Relaxed structures from a DFT study of interstitial Co in MoTe2 (P63/mmc)

They can include metastable forms and reference structures, such as a clean host or a free molecule. Learned potentials proposed many of the starting structures, and made any amorphous part.

A periodic cell (CoMo18Te36, charge +3), relaxed in r2SCAN+rVV10:
55
Lattice="10.6266 0 0 5.3133 9.2029 0 0 0 14.1809" pbc="T T T"
Te 1.687 0.979 1.694
Te 5.312 1.028 1.685
Te 8.921 0.989 1.691
Te 3.54 4.09 1.682
Te 7.099 4.099 1.676
Te 10.633 4.103 1.696
Te 5.309 7.238 1.701
Te 8.863 7.167 1.697
Te 12.411 7.172 1.703
Mo 3.522 2.035 3.453
Mo 7.091 2.045 3.452
Mo 10.61 2.067 3.509
Mo 5.314 5.111 3.451
Mo 8.858 5.118 3.482
Mo 12.405 5.116 3.484
Mo 7.092 8.161 3.51
Mo 10.629 8.189 3.487
Mo 14.16 8.182 3.516
Te 1.777 1.03 5.292
Te 8.842 1.039 5.303
Te 5.314 1.055 5.263
Te 3.563 4.08 5.263
Te 7.076 4.086 5.264
Te 10.633 4.116 5.3
Te 5.315 7.141 5.299
Te 8.876 7.157 5.303
Te 12.391 7.159 5.305
Te 3.549 2.045 8.87
Te 7.063 2.045 8.87
Te 10.626 2.062 8.874
Te 5.305 5.087 8.873
Te 8.864 5.117 8.912
Te 12.377 5.123 8.913
Te 10.624 8.148 8.911
Te 7.097 8.165 8.87
Te 14.162 8.172 8.884
Mo 1.78 1.02 10.659
Mo 5.311 1.012 10.687
Mo 8.849 1.044 10.662
Mo 3.534 4.088 10.691
Mo 7.08 4.084 10.691
Mo 10.626 4.09 10.724
Mo 5.332 7.136 10.665
Mo 8.848 7.159 10.722
Mo 12.415 7.166 10.723
Te 3.529 2.031 12.472
Te 7.077 2.036 12.477
Te 10.631 1.964 12.476
Te 5.308 5.101 12.479
Te 8.839 5.103 12.496
Te 12.398 5.112 12.494
Te 7.017 8.214 12.486
Te 10.627 8.175 12.491
Te 14.254 8.226 12.477
Co 10.625 0 14.174

A periodic cell (CoMo18Te36, charge +3, atomic moments summing to 2 μB), relaxed in r2SCAN+rVV10:
55
Lattice="10.6266 0 0 5.3133 9.2029 0 0 0 14.1809" pbc="T T T"
Te 1.733 1.005 1.847
Te 5.314 1.024 1.813
Te 8.892 1.009 1.843
Te 3.539 4.096 1.813
Te 7.089 4.097 1.812
Te 10.627 4.092 1.827
Te 5.316 7.201 1.843
Te 8.852 7.165 1.827
Te 12.405 7.167 1.827
Mo 3.541 2.046 3.614
Mo 7.079 2.043 3.615
Mo 5.307 5.111 3.615
Mo 8.851 5.114 3.631
Mo 12.398 5.114 3.631
Mo 10.624 8.184 3.631
Mo 10.621 2.059 3.659
Mo 7.091 8.172 3.66
Mo 14.159 8.177 3.657
Te 1.785 1.035 5.415
Te 5.317 1.037 5.397
Te 8.849 1.036 5.417
Te 3.552 4.092 5.397
Te 7.082 4.092 5.395
Te 10.632 4.112 5.417
Te 5.317 7.152 5.417
Te 8.873 7.159 5.417
Te 12.394 7.161 5.415
Te 3.545 2.042 8.759
Te 7.066 2.044 8.756
Te 10.622 2.052 8.756
Te 5.308 5.09 8.758
Te 8.858 5.111 8.78
Te 12.387 5.111 8.779
Te 7.091 8.166 8.756
Te 10.622 8.166 8.778
Te 14.153 8.167 8.758
Mo 1.78 1.025 10.516
Mo 5.315 1.02 10.544
Mo 8.848 1.03 10.513
Mo 3.542 4.089 10.544
Mo 7.089 4.089 10.543
Mo 5.318 7.144 10.514
Mo 10.632 4.092 10.56
Mo 8.861 7.159 10.56
Mo 12.398 7.157 10.561
Te 3.534 2.036 12.347
Te 7.087 2.038 12.347
Te 10.623 2.001 12.329
Te 5.313 5.111 12.347
Te 7.047 8.194 12.331
Te 14.205 8.198 12.326
Te 8.851 5.106 12.363
Te 12.4 5.107 12.363
Te 10.626 8.179 12.362
Co -0.001 0 14.176

A periodic cell (CoMo18Te36, charge +1), relaxed in r2SCAN+rVV10:
55
Lattice="10.6266 0 0 5.3133 9.2029 0 0 0 14.1809" pbc="T T T"
Te 12.335 7.116 1.644
Te 7.097 4.099 1.734
Te 10.619 4.186 1.66
Te 8.933 7.102 1.654
Te 1.781 1.03 1.75
Te 5.318 1.014 1.776
Te 8.85 1.028 1.764
Te 3.537 4.098 1.766
Te 5.315 7.15 1.767
Co 0.024 0.017 3.291
Mo 13.903 8.029 3.544
Mo 3.541 2.051 3.553
Mo 7.081 2.086 3.553
Mo 10.637 2.366 3.563
Mo 5.339 5.079 3.553
Mo 8.847 5.111 3.565
Mo 12.366 5.148 3.556
Mo 7.369 8.031 3.554
Mo 10.641 8.115 3.552
Te 1.741 1.006 5.271
Te 5.321 1.02 5.327
Te 8.895 1.015 5.257
Te 3.546 4.097 5.341
Te 5.325 7.197 5.25
Te 7.088 4.093 5.383
Te 10.626 4.184 5.459
Te 8.929 7.112 5.459
Te 12.346 7.125 5.459
Te 3.536 2.041 8.811
Te 7.086 2.04 8.814
Te 10.625 2.042 8.814
Te 5.311 5.116 8.813
Te 8.849 5.11 8.826
Te 12.4 5.109 8.825
Te 7.081 8.182 8.813
Te 10.625 8.186 8.824
Te 14.169 8.181 8.815
Mo 1.775 1.026 10.611
Mo 5.313 1.031 10.61
Mo 8.857 1.026 10.611
Mo 3.549 4.088 10.608
Mo 7.081 4.09 10.609
Mo 10.629 4.088 10.608
Mo 5.316 7.161 10.609
Mo 8.854 7.165 10.608
Mo 12.404 7.164 10.608
Te 3.541 2.044 12.409
Te 7.082 2.043 12.408
Te 10.625 2.043 12.406
Te 5.311 5.112 12.407
Te 8.851 5.109 12.397
Te 12.4 5.109 12.398
Te 7.082 8.18 12.405
Te 10.625 8.183 12.4
Te 14.169 8.179 12.405

A periodic cell (CoMo18Te36, charge +1, atomic moments summing to 1.9 μB), relaxed in r2SCAN+rVV10 with forces of up to 0.15 eV/Å left:
55
Lattice="10.6266 0 0 5.3133 9.2029 0 0 0 14.1809" pbc="T T T"
Te 10.641 4.19 1.648
Te 8.96 7.112 1.64
Te 12.347 7.124 1.639
Te 1.782 1.023 1.743
Te 3.541 4.093 1.749
Te 7.107 4.106 1.739
Te 5.316 1.023 1.756
Te 8.842 1.05 1.773
Te 5.335 7.135 1.766
Co 0.005 -0.001 3.363
Mo 3.541 2.05 3.537
Mo 7.062 2.076 3.547
Mo 10.599 2.351 3.54
Mo 5.322 5.078 3.543
Mo 8.895 5.133 3.546
Mo 12.372 5.143 3.544
Mo 7.35 8.004 3.522
Mo 10.644 8.131 3.54
Mo 13.9 8.037 3.558
Te 1.736 0.999 5.262
Te 5.307 1.025 5.329
Te 8.855 1.032 5.283
Te 3.542 4.085 5.337
Te 5.325 7.168 5.269
Te 7.104 4.108 5.356
Te 10.637 4.182 5.438
Te 8.938 7.122 5.434
Te 12.335 7.12 5.459
Te 3.536 2.041 8.818
Te 7.084 2.042 8.818
Te 10.625 2.043 8.822
Te 5.311 5.114 8.817
Te 8.852 5.111 8.831
Te 12.401 5.111 8.83
Te 7.083 8.18 8.822
Te 10.626 8.185 8.83
Te 14.169 8.181 8.82
Mo 1.773 1.025 10.618
Mo 5.314 1.032 10.615
Mo 8.856 1.027 10.615
Mo 3.549 4.089 10.614
Mo 7.082 4.091 10.614
Mo 10.63 4.09 10.615
Mo 5.316 7.16 10.614
Mo 8.856 7.164 10.616
Mo 12.405 7.164 10.615
Te 3.54 2.044 12.413
Te 7.082 2.045 12.411
Te 10.623 2.044 12.411
Te 5.311 5.112 12.41
Te 8.851 5.109 12.403
Te 12.401 5.11 12.403
Te 7.082 8.178 12.411
Te 10.627 8.184 12.404
Te 14.17 8.181 12.409

A periodic cell (CoMo18Te36, charge -1), relaxed in r2SCAN+rVV10:
55
Lattice="10.6266 0 0 5.3133 9.2029 0 0 0 14.1809" pbc="T T T"
Te 1.827 1.056 1.704
Te 8.796 1.06 1.691
Te 10.636 4.172 1.694
Te 5.315 7.086 1.69
Te 8.93 7.128 1.692
Te 12.341 7.127 1.69
Te 5.32 1.021 1.771
Te 3.539 4.099 1.774
Te 7.119 4.111 1.778
Co 15.933 9.196 2.998
Mo 10.617 2.274 3.544
Mo 7.28 8.051 3.546
Mo 3.556 2.052 3.551
Mo 7.074 2.063 3.557
Mo 5.323 5.091 3.558
Mo 8.919 5.149 3.563
Mo 12.356 5.136 3.56
Mo 10.627 8.137 3.558
Mo 13.965 8.058 3.557
Te 1.746 1.006 5.266
Te 5.318 1.029 5.347
Te 8.876 1.011 5.276
Te 3.546 4.091 5.346
Te 7.108 4.102 5.342
Te 5.313 7.176 5.278
Te 10.636 4.149 5.436
Te 8.912 7.137 5.437
Te 12.346 7.13 5.446
Te 3.539 2.043 8.82
Te 7.085 2.043 8.821
Te 10.625 2.042 8.829
Te 5.312 5.114 8.821
Te 8.853 5.112 8.834
Te 12.398 5.112 8.833
Te 7.081 8.181 8.829
Te 10.626 8.182 8.836
Te 14.17 8.181 8.831
Mo 1.775 1.026 10.625
Mo 5.316 1.031 10.621
Mo 8.855 1.028 10.626
Mo 3.547 4.09 10.62
Mo 7.082 4.09 10.62
Mo 10.63 4.091 10.625
Mo 5.317 7.159 10.626
Mo 8.856 7.163 10.625
Mo 12.402 7.161 10.626
Te 3.545 2.047 12.418
Te 7.08 2.048 12.419
Te 10.626 2.043 12.42
Te 5.312 5.108 12.417
Te 8.85 5.11 12.414
Te 12.401 5.109 12.415
Te 7.083 8.181 12.421
Te 10.626 8.184 12.416
Te 14.17 8.18 12.42

A periodic cell (CoMo18Te36, charge -1, atomic moments summing to 1.9 μB), relaxed in r2SCAN+rVV10:
55
Lattice="10.6266 0 0 5.3133 9.2029 0 0 0 14.1809" pbc="T T T"
Te 12.315 7.107 1.648
Te 1.816 1.04 1.733
Te 10.631 4.167 1.657
Te 8.936 7.114 1.654
Te 5.325 1.019 1.783
Te 8.816 1.029 1.755
Te 3.539 4.105 1.778
Te 7.132 4.121 1.755
Te 5.303 7.125 1.753
Co 0.014 0.01 3.16
Mo 3.549 2.056 3.549
Mo 12.324 5.144 3.55
Mo 7.343 8.02 3.541
Mo 13.892 8.022 3.536
Mo 10.623 8.098 3.548
Mo 7.076 2.098 3.555
Mo 10.616 2.34 3.555
Mo 5.346 5.076 3.552
Mo 8.938 5.154 3.556
Te 5.314 7.19 5.24
Te 1.741 1.004 5.254
Te 5.322 1.022 5.322
Te 8.878 1.009 5.25
Te 3.542 4.102 5.326
Te 7.123 4.117 5.358
Te 8.922 7.129 5.449
Te 12.334 7.121 5.449
Te 10.636 4.162 5.457
Te 3.54 2.042 8.816
Te 7.083 2.043 8.818
Te 10.625 2.042 8.822
Te 5.311 5.113 8.816
Te 8.85 5.111 8.837
Te 12.401 5.111 8.832
Te 7.082 8.181 8.822
Te 10.625 8.184 8.833
Te 14.17 8.182 8.829
Mo 1.775 1.026 10.621
Mo 5.315 1.031 10.62
Mo 8.855 1.031 10.622
Mo 3.55 4.089 10.618
Mo 7.076 4.088 10.619
Mo 10.632 4.088 10.621
Mo 5.32 7.156 10.621
Mo 8.854 7.166 10.622
Mo 12.4 7.162 10.622
Te 3.542 2.045 12.419
Te 7.08 2.046 12.421
Te 10.626 2.043 12.417
Te 5.311 5.109 12.419
Te 8.85 5.109 12.408
Te 12.402 5.109 12.411
Te 7.082 8.182 12.418
Te 10.625 8.183 12.414
Te 14.17 8.18 12.414

A periodic cell (CoMo18Te36, atomic moments summing to 0.9 μB), relaxed in r2SCAN+rVV10 with forces of up to 0.10 eV/Å left:
55
Lattice="10.6266 0 0 5.3133 9.2029 0 0 0 14.1809" pbc="T T T"
Te 1.817 1.041 1.727
Te 8.812 1.035 1.741
Te 7.108 4.106 1.75
Te 10.629 4.174 1.681
Te 5.308 7.116 1.741
Te 8.935 7.112 1.672
Te 12.325 7.112 1.651
Te 5.319 1.02 1.77
Te 3.54 4.097 1.765
Co 0.008 0.006 3.176
Mo 7.332 8.05 3.545
Mo 13.913 8.038 3.534
Mo 10.637 8.121 3.549
Mo 3.552 2.057 3.55
Mo 7.072 2.084 3.552
Mo 10.633 2.315 3.557
Mo 5.333 5.077 3.551
Mo 8.883 5.129 3.561
Mo 12.361 5.145 3.553
Te 5.319 7.191 5.248
Te 1.758 1.014 5.278
Te 5.32 1.024 5.333
Te 8.879 1.015 5.26
Te 3.547 4.096 5.342
Te 7.098 4.101 5.365
Te 10.634 4.168 5.441
Te 8.924 7.127 5.439
Te 12.346 7.128 5.449
Te 3.539 2.042 8.817
Te 7.085 2.042 8.82
Te 10.625 2.042 8.822
Te 5.311 5.114 8.821
Te 8.85 5.111 8.832
Te 12.4 5.111 8.831
Te 7.081 8.181 8.822
Te 10.626 8.185 8.832
Te 14.17 8.182 8.824
Mo 1.775 1.026 10.618
Mo 5.314 1.032 10.618
Mo 8.856 1.026 10.62
Mo 3.548 4.088 10.617
Mo 7.082 4.09 10.618
Mo 10.629 4.09 10.618
Mo 5.316 7.161 10.62
Mo 8.855 7.163 10.619
Mo 12.403 7.162 10.619
Te 3.542 2.044 12.416
Te 7.081 2.044 12.416
Te 10.626 2.043 12.413
Te 5.311 5.111 12.414
Te 8.851 5.109 12.407
Te 12.4 5.109 12.408
Te 7.083 8.181 12.414
Te 10.626 8.183 12.409
Te 14.169 8.18 12.414

A periodic cell (CoMo18Te36, atomic moments summing to 2.8 μB), relaxed in r2SCAN+rVV10:
55
Lattice="10.6266 0 0 5.3133 9.2029 0 0 0 14.1809" pbc="T T T"
Te 10.645 4.176 1.615
Te 8.962 7.111 1.614
Te 12.329 7.111 1.629
Te 3.541 4.097 1.749
Te 7.13 4.124 1.75
Te 1.767 1.003 1.779
Te 5.319 1.025 1.757
Te 8.849 1.025 1.801
Te 5.318 7.16 1.784
Co 0.024 0.01 3.461
Mo 3.55 2.057 3.532
Mo 7.065 2.076 3.54
Mo 10.571 2.39 3.541
Mo 5.313 5.094 3.534
Mo 12.341 5.127 3.535
Mo 8.966 5.162 3.535
Mo 7.371 7.956 3.518
Mo 13.873 8.022 3.541
Mo 10.623 8.118 3.533
Te 1.739 0.994 5.25
Te 5.311 1.025 5.316
Te 8.848 1.025 5.268
Te 3.54 4.094 5.319
Te 7.127 4.13 5.323
Te 5.315 7.178 5.259
Te 8.947 7.121 5.444
Te 12.321 7.111 5.446
Te 10.642 4.18 5.458
Te 3.537 2.042 8.817
Te 7.082 2.044 8.815
Te 10.624 2.042 8.821
Te 5.312 5.113 8.815
Te 8.85 5.111 8.833
Te 12.402 5.111 8.83
Te 7.082 8.18 8.822
Te 10.626 8.186 8.83
Te 14.168 8.181 8.822
Mo 1.772 1.025 10.618
Mo 5.314 1.033 10.616
Mo 8.854 1.028 10.616
Mo 3.55 4.089 10.616
Mo 7.08 4.089 10.616
Mo 10.631 4.089 10.616
Mo 5.316 7.158 10.616
Mo 8.856 7.164 10.618
Mo 12.402 7.163 10.617
Te 3.538 2.043 12.415
Te 7.082 2.045 12.416
Te 10.623 2.042 12.412
Te 5.312 5.113 12.415
Te 8.851 5.108 12.403
Te 12.402 5.11 12.404
Te 7.081 8.178 12.412
Te 10.627 8.185 12.406
Te 14.168 8.18 12.41

A periodic cell (CoMo18Te36, charge +2, atomic moments summing to 1 μB), relaxed in r2SCAN+rVV10 with forces of up to 0.14 eV/Å left:
55
Lattice="10.6266 0 0 5.3133 9.2029 0 0 0 14.1809" pbc="T T T"
Te 10.635 4.198 1.645
Te 8.956 7.101 1.641
Te 12.351 7.125 1.646
Te 7.099 4.101 1.736
Te 1.774 1.02 1.752
Te 5.315 1.018 1.769
Te 8.855 1.05 1.785
Te 3.538 4.095 1.76
Te 5.338 7.145 1.783
Co 0.015 0.009 3.393
Mo 3.529 2.046 3.549
Mo 10.607 2.38 3.549
Mo 7.371 7.999 3.537
Mo 7.072 2.079 3.555
Mo 5.327 5.078 3.554
Mo 8.862 5.116 3.562
Mo 12.378 5.147 3.558
Mo 13.897 8.033 3.573
Mo 10.646 8.126 3.553
Te 1.725 0.996 5.272
Te 5.31 1.027 5.332
Te 8.87 1.031 5.284
Te 3.545 4.086 5.347
Te 5.33 7.175 5.275
Te 7.094 4.1 5.382
Te 10.631 4.188 5.456
Te 8.936 7.113 5.454
Te 12.338 7.121 5.473
Te 3.533 2.037 8.806
Te 7.085 2.039 8.808
Te 10.626 2.041 8.812
Te 5.311 5.114 8.807
Te 8.851 5.111 8.823
Te 12.4 5.109 8.821
Te 7.083 8.183 8.81
Te 10.624 8.185 8.82
Te 14.169 8.181 8.808
Mo 1.776 1.027 10.606
Mo 5.313 1.028 10.602
Mo 8.855 1.027 10.603
Mo 3.547 4.088 10.598
Mo 7.084 4.092 10.6
Mo 10.63 4.086 10.601
Mo 5.317 7.16 10.599
Mo 8.853 7.166 10.602
Mo 12.408 7.167 10.598
Te 3.541 2.045 12.404
Te 7.081 2.045 12.401
Te 10.623 2.044 12.404
Te 5.31 5.113 12.399
Te 8.852 5.109 12.39
Te 12.4 5.111 12.391
Te 7.08 8.179 12.4
Te 10.628 8.184 12.394
Te 14.17 8.181 12.398

A periodic cell (CoMo38Te76, charge +2, atomic moments summing to 1 μB), relaxed in r2SCAN+rVV10 with forces of up to 0.16 eV/Å left:
115
Lattice="-12.3977 -9.2029 0 -14.1688 6.1353 0 -7.0844 0 -14.1809" pbc="T T T"
Te -19.481 -4.991 -12.525
Te -10.725 -2.104 -12.525
Te -17.578 4.02 -12.532
Te -17.7 -8.19 -12.381
Te -26.523 -5.113 -12.391
Te -22.999 -5.103 -12.422
Te -15.948 -5.108 -12.422
Te -28.337 -2.065 -12.42
Te -24.792 -2.044 -12.434
Te -21.269 -2.017 -12.39
Te -17.703 -2.037 -12.41
Te -14.173 -2.043 -12.406
Te -26.573 0.999 -12.383
Te -23.041 1.035 -12.422
Te -19.468 1.033 -12.413
Te -15.926 1.01 -12.417
Te -12.395 1.007 -12.416
Te -8.864 1.03 -12.357
Te -21.235 4.085 -12.372
Co -7.078 -0.004 -10.715
Mo -15.908 -7.137 -10.617
Mo -19.51 -6.805 -10.608
Mo -28.347 -4.113 -10.616
Mo -24.738 -4.064 -10.614
Mo -21.221 -4.099 -10.611
Mo -17.735 -4.103 -10.613
Mo -14.197 -4.09 -10.612
Mo -9.166 -1.189 -10.602
Mo -26.566 -1.081 -10.613
Mo -23.072 -0.992 -10.613
Mo -19.467 -1.001 -10.613
Mo -15.936 -1.019 -10.613
Mo -12.368 -1.044 -10.608
Mo -21.261 2.011 -10.613
Mo -14.153 2.017 -10.613
Mo -24.791 2.08 -10.609
Mo -17.686 2.07 -10.615
Mo -10.663 2.07 -10.608
Mo -19.171 4.919 -10.631
Te -17.728 -8.197 -8.9
Te -8.856 1.026 -8.887
Te -21.243 4.11 -8.894
Te -23.002 -5.1 -8.801
Te -15.948 -5.112 -8.806
Te -12.409 -5.14 -8.839
Te -28.344 -2.064 -8.809
Te -24.793 -2.047 -8.793
Te -21.268 -2.015 -8.835
Te -17.703 -2.036 -8.817
Te -14.176 -2.046 -8.818
Te -23.038 1.032 -8.802
Te -19.468 1.034 -8.814
Te -15.927 1.013 -8.811
Te -12.395 1.011 -8.804
Te -14.129 4.092 -8.839
Te -19.48 -4.987 -8.697
Te -10.729 -2.106 -8.687
Te -17.594 4.03 -8.709
Te -19.481 -7.156 -5.335
Te -15.941 -7.16 -5.332
Te -12.397 -7.158 -5.321
Te -24.794 -4.091 -5.319
Te -21.258 -4.084 -5.321
Te -17.706 -4.086 -5.324
Te -14.168 -4.088 -5.327
Te -10.628 -4.096 -5.322
Te -23.026 -1.024 -5.324
Te -19.485 -1.023 -5.328
Te -15.941 -1.02 -5.325
Te -12.403 -1.019 -5.322
Te -8.857 -1.024 -5.335
Te -5.309 -1.025 -5.331
Te -21.255 2.047 -5.334
Te -17.709 2.041 -5.322
Te -14.168 2.05 -5.324
Te -10.625 2.043 -5.327
Te -15.933 5.113 -5.321
Mo -14.172 -8.18 -3.531
Mo -23.022 -5.115 -3.528
Mo -19.48 -5.113 -3.537
Mo -15.938 -5.115 -3.534
Mo -12.4 -5.112 -3.529
Mo -8.852 -5.113 -3.532
Mo -24.793 -2.044 -3.526
Mo -21.256 -2.039 -3.528
Mo -17.712 -2.041 -3.53
Mo -14.172 -2.043 -3.53
Mo -10.627 -2.041 -3.535
Mo -7.086 -2.047 -3.539
Mo -19.486 1.024 -3.535
Mo -15.936 1.024 -3.528
Mo -12.399 1.025 -3.529
Mo -8.852 1.021 -3.537
Mo -5.312 1.026 -3.539
Mo -17.709 4.091 -3.532
Mo -14.167 4.091 -3.524
Te -15.942 -7.159 -1.737
Te -12.4 -7.157 -1.734
Te -24.79 -4.092 -1.729
Te -21.245 -4.089 -1.74
Te -17.709 -4.093 -1.74
Te -14.174 -4.089 -1.737
Te -10.623 -4.087 -1.742
Te -7.083 -4.087 -1.738
Te -23.026 -1.019 -1.729
Te -19.484 -1.018 -1.735
Te -15.941 -1.02 -1.733
Te -12.398 -1.023 -1.734
Te -8.854 -1.024 -1.742
Te -5.317 -1.02 -1.746
Te -17.714 2.042 -1.74
Te -14.167 2.047 -1.728
Te -10.62 2.038 -1.738
Te -7.082 2.045 -1.741
Te -15.941 5.115 -1.731

A periodic cell (CoMo38Te76, charge +1, atomic moments summing to 1.8 μB), relaxed in r2SCAN+rVV10 with forces of up to 0.14 eV/Å left:
115
Lattice="-12.3977 -9.2029 0 -14.1688 6.1353 0 -7.0844 0 -14.1809" pbc="T T T"
Te -19.478 -4.974 -12.52
Te -10.726 -2.104 -12.523
Te -17.566 4.018 -12.531
Te -17.682 -8.176 -12.415
Te -26.518 -5.118 -12.412
Te -23.001 -5.096 -12.426
Te -15.945 -5.101 -12.429
Te -28.325 -2.063 -12.424
Te -24.79 -2.042 -12.435
Te -21.263 -2.01 -12.407
Te -17.701 -2.027 -12.419
Te -14.174 -2.049 -12.418
Te -26.577 1.003 -12.405
Te -23.042 1.031 -12.428
Te -19.462 1.031 -12.427
Te -15.916 1.008 -12.425
Te -12.393 1.007 -12.424
Te -8.87 1.046 -12.383
Te -21.228 4.07 -12.398
Co -7.067 0 -10.788
Mo -15.905 -7.135 -10.632
Mo -19.501 -6.829 -10.625
Mo -28.323 -4.125 -10.628
Mo -24.752 -4.07 -10.622
Mo -21.22 -4.072 -10.621
Mo -17.731 -4.082 -10.622
Mo -14.187 -4.091 -10.621
Mo -9.134 -1.169 -10.619
Mo -26.558 -1.057 -10.622
Mo -12.378 -1.051 -10.62
Mo -23.053 -1 -10.622
Mo -19.465 -1 -10.623
Mo -15.931 -1.021 -10.622
Mo -21.253 2.007 -10.629
Mo -14.149 2.029 -10.623
Mo -24.807 2.073 -10.621
Mo -17.675 2.062 -10.628
Mo -10.661 2.074 -10.62
Mo -19.184 4.938 -10.649
Te -17.724 -8.193 -8.916
Te -8.858 1.034 -8.894
Te -21.239 4.103 -8.91
Te -23.002 -5.097 -8.815
Te -15.948 -5.112 -8.819
Te -12.408 -5.134 -8.838
Te -28.338 -2.062 -8.828
Te -14.176 -2.051 -8.823
Te -24.79 -2.043 -8.807
Te -21.261 -2.009 -8.836
Te -17.702 -2.028 -8.825
Te -23.033 1.035 -8.819
Te -19.464 1.038 -8.825
Te -15.919 1.013 -8.824
Te -12.392 1.01 -8.817
Te -14.126 4.087 -8.837
Te -19.478 -4.982 -8.723
Te -10.723 -2.102 -8.715
Te -17.589 4.03 -8.735
Te -19.481 -7.156 -5.344
Te -15.941 -7.159 -5.342
Te -12.399 -7.158 -5.335
Te -24.795 -4.091 -5.333
Te -21.257 -4.085 -5.334
Te -17.706 -4.085 -5.334
Te -14.169 -4.088 -5.337
Te -10.628 -4.094 -5.334
Te -23.026 -1.023 -5.336
Te -19.483 -1.022 -5.338
Te -15.94 -1.02 -5.335
Te -12.402 -1.02 -5.334
Te -8.855 -1.023 -5.344
Te -5.311 -1.024 -5.341
Te -21.255 2.046 -5.343
Te -17.709 2.041 -5.333
Te -14.168 2.048 -5.336
Te -10.626 2.045 -5.341
Te -15.935 5.112 -5.332
Mo -14.172 -8.179 -3.54
Mo -23.023 -5.114 -3.539
Mo -19.48 -5.112 -3.546
Mo -15.94 -5.115 -3.542
Mo -12.4 -5.113 -3.539
Mo -8.854 -5.113 -3.542
Mo -24.796 -2.045 -3.538
Mo -21.254 -2.041 -3.539
Mo -17.712 -2.041 -3.538
Mo -14.172 -2.044 -3.539
Mo -10.627 -2.043 -3.545
Mo -7.086 -2.047 -3.546
Mo -19.486 1.022 -3.543
Mo -15.937 1.023 -3.538
Mo -12.398 1.024 -3.54
Mo -8.854 1.022 -3.546
Mo -5.314 1.024 -3.545
Mo -17.711 4.09 -3.541
Mo -14.167 4.089 -3.536
Te -5.317 -1.021 -1.751
Te -15.942 -7.158 -1.744
Te -12.399 -7.157 -1.743
Te -24.792 -4.092 -1.741
Te -21.247 -4.088 -1.748
Te -17.71 -4.091 -1.746
Te -14.171 -4.089 -1.746
Te -10.623 -4.087 -1.749
Te -7.084 -4.089 -1.745
Te -23.026 -1.021 -1.741
Te -19.483 -1.019 -1.742
Te -15.94 -1.021 -1.741
Te -12.396 -1.022 -1.744
Te -8.854 -1.023 -1.75
Te -17.712 2.042 -1.747
Te -14.166 2.046 -1.739
Te -10.623 2.04 -1.748
Te -7.083 2.046 -1.748
Te -15.94 5.114 -1.742

A periodic cell (CoMo38Te76, charge -1), relaxed in r2SCAN+rVV10:
115
Lattice="-12.3977 -9.2029 0 -14.1688 6.1353 0 -7.0844 0 -14.1809" pbc="T T T"
Te -17.644 -8.141 -12.485
Te -19.482 -4.993 -12.487
Te -10.725 -2.106 -12.486
Te -8.917 1.06 -12.487
Te -21.251 4.015 -12.488
Te -17.606 4.032 -12.485
Te -26.527 -5.125 -12.406
Te -23.005 -5.092 -12.414
Te -15.952 -5.098 -12.414
Te -28.325 -2.071 -12.409
Te -14.187 -2.054 -12.412
Te -24.794 -2.046 -12.418
Te -21.262 -2.007 -12.405
Te -17.708 -2.023 -12.413
Te -26.592 0.997 -12.404
Te -23.053 1.025 -12.413
Te -19.46 1.029 -12.413
Te -15.92 1.01 -12.413
Te -12.401 1 -12.415
Co -7.084 -0.003 -11.187
Mo -15.906 -7.14 -10.627
Mo -19.48 -6.916 -10.646
Mo -28.318 -4.133 -10.617
Mo -24.765 -4.079 -10.614
Mo -21.225 -4.057 -10.618
Mo -17.734 -4.064 -10.617
Mo -14.189 -4.091 -10.613
Mo -26.564 -1.051 -10.612
Mo -12.405 -1.061 -10.617
Mo -9.062 -1.145 -10.643
Mo -23.046 -1.008 -10.613
Mo -19.471 -1.003 -10.614
Mo -15.937 -1.022 -10.612
Mo -21.254 2.009 -10.628
Mo -14.153 2.028 -10.615
Mo -24.834 2.051 -10.616
Mo -17.673 2.054 -10.616
Mo -10.654 2.065 -10.63
Mo -19.27 4.995 -10.643
Te -17.728 -8.189 -8.919
Te -8.835 1.011 -8.922
Te -21.251 4.112 -8.92
Te -22.999 -5.115 -8.823
Te -15.957 -5.118 -8.821
Te -12.42 -5.136 -8.823
Te -28.345 -2.064 -8.824
Te -14.182 -2.053 -8.815
Te -24.792 -2.047 -8.806
Te -21.26 -2.013 -8.825
Te -17.71 -2.027 -8.816
Te -23.032 1.04 -8.823
Te -19.476 1.042 -8.823
Te -15.921 1.014 -8.816
Te -12.38 1.008 -8.823
Te -14.133 4.08 -8.825
Te -19.482 -5.024 -8.746
Te -10.7 -2.091 -8.744
Te -17.631 4.048 -8.744
Te -19.481 -7.158 -5.348
Te -15.939 -7.158 -5.347
Te -12.399 -7.159 -5.335
Te -24.795 -4.09 -5.334
Te -21.257 -4.086 -5.338
Te -17.708 -4.086 -5.339
Te -14.168 -4.088 -5.338
Te -10.629 -4.094 -5.339
Te -23.026 -1.022 -5.337
Te -19.482 -1.021 -5.34
Te -15.94 -1.022 -5.337
Te -12.401 -1.022 -5.339
Te -8.854 -1.022 -5.348
Te -5.313 -1.022 -5.347
Te -21.254 2.046 -5.347
Te -17.71 2.042 -5.337
Te -14.168 2.047 -5.338
Te -10.625 2.045 -5.346
Te -15.936 5.114 -5.334
Mo -14.172 -8.178 -3.539
Mo -23.023 -5.115 -3.54
Mo -19.481 -5.113 -3.547
Mo -15.94 -5.113 -3.544
Mo -12.399 -5.112 -3.539
Mo -8.854 -5.111 -3.544
Mo -24.795 -2.045 -3.538
Mo -21.252 -2.042 -3.541
Mo -17.712 -2.043 -3.539
Mo -14.17 -2.044 -3.539
Mo -10.627 -2.044 -3.547
Mo -7.085 -2.046 -3.548
Mo -19.485 1.023 -3.543
Mo -15.939 1.022 -3.541
Mo -12.396 1.023 -3.543
Mo -8.854 1.023 -3.548
Mo -5.314 1.024 -3.548
Mo -17.713 4.091 -3.544
Mo -14.168 4.089 -3.536
Te -8.853 -1.022 -1.751
Te -5.317 -1.02 -1.75
Te -15.946 -7.155 -1.746
Te -12.398 -7.158 -1.741
Te -24.793 -4.091 -1.74
Te -21.248 -4.089 -1.747
Te -17.711 -4.092 -1.745
Te -14.171 -4.089 -1.744
Te -10.623 -4.087 -1.747
Te -7.083 -4.088 -1.746
Te -23.022 -1.019 -1.744
Te -19.482 -1.02 -1.742
Te -15.941 -1.021 -1.741
Te -12.395 -1.023 -1.745
Te -17.712 2.044 -1.747
Te -14.167 2.041 -1.743
Te -10.623 2.04 -1.748
Te -7.083 2.045 -1.748
Te -15.942 5.112 -1.743
